DFT results

| crystal | symmetry | case | functional | remark | calculated Eg [eV] | observed |
|---|---|---|---|---|---|---|
| Sr₄IrPd(001) surface | C2/c | 12.8 Å film | HSE | - | 0.00 | - |
| TlCl | Fm-3m | (001) surface, 19.0 Å film | r²SCAN | - | 3.21 | bulk TlCl (Pm-3m): band gap = 3.2 eV (single crystal, luminescence excitation spectra) |
| Al₂InSb₃ | Cmc2₁ | - | PBEsol0 | - | 2.03 | - |
| Ga4SiO8 | C2/m | (001) surface, 15.1 Å film | HISS | - | 3.88 | - |
| Zn₂SnSiP₄ | C2 | - | rSCAN | - | 1.57 | - |
| Mn₂Zn₅(110) surface | C2/c | 8.6 Å film | HSE | not the ground state | 0.00 | - |
| CaZn₂Sb₂ | P3̄m1 | - | LDA | - | 0.00 | band gap = 0.26 eV (polycrystal, thermal gap from the Seebeck maximum) |
| ThAu2In | Fm-3m | - | HSE | - | 0.00 | - |
| BaIrGa₂(112̄0) surface | R3̄m | 8.6 Å film | HSE12 | - | 0.00 | - |
| Hf₂CSn(112̄0) surface | R3m | 9.9 Å film | HSEsol | - | 0.00 | - |
| CdHg₂S₃ | Imm2 | - | r2SCAN+SOC | - | 0.30 | - |
| BaIn₂Ir₄Sn₄(001) surface | I4̄2m | 9.6 Å film | r2SCAN+D3(BJ) | - | 0.00 | - |
| Zn₃SeTe₂(010) surface | Cc | 6.3 Å film | HSE | - | 2.48 | - |
| Pt₃AgCu₈ | - | (001) thin film, about 13 Å thick ({111} on the underlying cubic axes), with Ir for the outermost Cu | HSE | - | 0.00 | - |
| Sc2MnRh3 | Cmmm | (010) surface, 19.7 Å film | GGA-PBEsol | - | 0.00 | - |
| PbCdI₄ | C2/m | freestanding sheet, 2 layers | HSE06+D3 | - | 3.03 | - |